FeTi2O5 (Cmcm): calculated and measured properties

Volume
- calculated, DFT-PBE: 11.68 Å³/atom
- calculated, DFT-PBEsol: 11.3 Å³/atom
- calculated, DFT-r2SCAN: 11.45 Å³/atom
- calculated, r²SCAN+U: 11.62 Å³/atom
- calculated, DFT-HSE06: 11.46 Å³/atom
- calculated, PET-OMat-S (machine-learned potential): 11.96 Å³/atom
- measured: 11.62 Å³/atom (diffraction)

Néel temperature
- calculated, r²SCAN+U: 15 K
- measured: 41.8 K (with Fe and Ti partly mixed on their sites, by muon-spin rotation, on single crystals)